DFT results

## HgZnSTe (P3m1, #156), +0.75% biaxial strain in the (0001) plane
revPBE results
cell volume per atom: 29.8 Å3/atom

## TiSTe (P-6m2, #187)
r2SCAN results
net magnetic moment μ: 0.03 Bohr magnetons per atom

## Nb8Al2C3N3 (P-3m1, #164)
PBE results
near-Fermi-level density of states (DOS, window half-width ≈ 0.4 eV): 0.407 states/eV per atom

## titanium monophosphide (TiP) (P63/mmc, #194)
RPBE results
remark: doubtful: it includes the strain energy of another functional's geometry
formation energy from the elements: -1.18 eV/atom
experimental value: formation enthalpy -1.47 eV/atom (hexagonal, 298 K)

## InAlGa3Sb5 (Pm), +2% uniaxial strain along [001]
PBEsol results
strain energy per atom: 2.961 meV/atom
uniaxial stress (+ tensile, − compressive): 1.625 GPa

## Mg7Mn (Fm-3m, #225)
PBE results
remark: not the ground state
lowest zone-centre optic mode frequency (negative when imaginary): 106.4 cm^-1

## Na8Ag6Ni2O9 (P-3, #147)
PBE+U results
a: 6.786 Å
cell length c: 9.117 Å

## InGaO3 (R32, #155), +2% biaxial strain in the (0001) plane
PBEsol results
cell volume per atom: 11.5 Å3/atom
experimental value: unstrained InGaO3 (P63/mmc): volume 11.42 Å³/atom (diffraction)

## HfGe2SiO8 (Pmm2, #25)
PBE+D3(BJ) results
electron band mass: 0.36 m₀

## HgIn5 (P-6m2, #187)
PET-OMAD-S (machine-learned potential) results
formation energy from the elements: 0.01 eV/atom

## NbWCo4 (P-6m2, #187)
r2SCAN results
near-Fermi-level density of states (DOS, window half-width ≈ 0.4 eV): 1.411 states/eV per atom

## BiSbS3 (R3m, #160)
PBE0@PBE results
computed energy band gap: 1.32 eV

## ordered Ga0.5Al0.5As (Ima2, #46)
PBEsol results
formation energy from the elements: -0.37 eV/atom

## WMo2 (P-3m1, #164), +1.5% uniaxial strain along [0001]
PBE results
near-Fermi-level density of states (DOS, window half-width ≈ 0.2 eV): 0.573 states/eV per atom
avg. Fermi velocity vF: 7.275 10⁵ m/s
strain energy per atom: 3.130 meV/atom
uniaxial stress (+ tensile, − compressive): 4.267 GPa

## MgLiBi (F-43m, #216)
PBEsol+SOC results
bulk modulus: 34 GPa

## TaNbO5 (Pm, #6), +1% uniaxial strain along [100]
PBEsol results
strain energy per atom: 0.927 meV/atom
uniaxial stress (+ tensile, − compressive): 2.339 GPa

## Co2Ni2SiGe (P3m1, #156)
PBE results
near-Fermi-level density of states (DOS, window half-width ≈ 0.2 eV): 0.759 states/eV per atom
maximum site-projected spin moment: 0.000 μ_B

## Hf2VN3 (P21/m, #11)
PET-OMat-S (machine-learned potential) results
formation energy from the elements: -1.53 eV/atom

## monoclinic HfO2 (P21/c)
GLLB-SC results
remark: doubtful
directionally averaged hole effective mass (harmonic mean): 4.065 m₀

## Mg2SnSiN4 (I-4, #82)
PBEsol results
a: 4.715 Å
cell length c: 8.805 Å
D_calc: 4.266 g/cc
average nearest-neighbor distance ⟨dNN⟩: 1.885 Å

## nickel (Ni)
PBE results
C12: 156.2 GPa
C44: 126.3 GPa
maximum site-projected spin moment: 0.654 μ_B
ν_VRH: 0.295
isotropic aggregate VP: 5.971 km/s
vt (polycrystal): 3.221 km/s
experimental value: C12 147.3 GPa (single crystal, 293 K, adiabatic), C44 124.7 GPa (cubic, single crystal, 298 K), ordered moment 0.62 μB (for Ni, neutron scattering), Poisson's ratio 0.306 (isotropic, unmagnetised), longitudinal speed of sound 6040 m/s (298 K), transverse speed of sound 2960 m/s, or 2.96 km/s (from measured elastic properties)

## BSb (F-43m)
PBE results
directionally averaged hole effective mass (harmonic mean): 0.205 m₀

## SrCaNCl (R3m), +3.6% biaxial strain in the (0001) plane
PBE results
strain energy per atom: 20.07 meV/atom
avg. in-plane stress (+ = tension): 3.980 GPa

## SrSnTi2O6 (I-42m, #121)
MACE-MPA-0 (machine-learned potential) results
remark: without LO-TO splitting
highest Γ-point phonon frequency: 768 cm^-1

## cubic antiperovskite Ca3PbO
PBEsol results
Hill-averaged shear modulus GH: 48.01 GPa
E_Hill: 112.5 GPa
C11: 112.8 GPa
C12: 29.25 GPa
C44: 52.67 GPa
ν_VRH: 0.172

## MgZn4O5 (R-3m)
PBE results
remark: doubtful
mean clamped-ion dielectric constant: 4.912
long-wavelength refractive index n∞ averaged over polarisation directions: 2.216

## InNaO (P4/mmm, #123)
PBEsol results
near-Fermi-level density of states (DOS, window half-width ≈ 0.4 eV): 0.231 states/eV per atom
maximum phonon frequency at Γ (simulation cell): 322.9 cm^-1

## Eu2CdSe3 (Pnma, #62)
PBE+U results
a: 9.172 Å
lattice parameter b: 4.310 Å
cell length c: 17.50 Å

## Ga2Sb2PAs3 (Cm, #8), on the lattice of Ga2Al2PAs3
PBEsol results
average nearest-neighbor distance ⟨dNN⟩: 2.548 Å
mean distance between the antimony site and the 4 closest atoms: 2.759 Å

## ordered Mg0.4Zn0.6O (Imm2, #44)
SevenNet-l3i5 (machine-learned potential) results
formation energy from the elements: -1.91 eV/atom

## Ge3Si3N8 (Pm), +2.4% biaxial strain in the (100) plane, other dimensions held
PBE results
directionally averaged hole effective mass (harmonic mean): 1.202 m₀
avg. in-plane stress (+ = tension): 10.45 GPa

## Ta6CN5 (P2/m, #10)
PBEsol results
a: 5.365 Å
lattice parameter b: 3.113 Å
cell length c: 7.584 Å
D_calc: 15.31 g/cc
average nearest-neighbor distance ⟨dNN⟩: 2.174 Å
∠(a, c) of the conventional cell: 90.18 degrees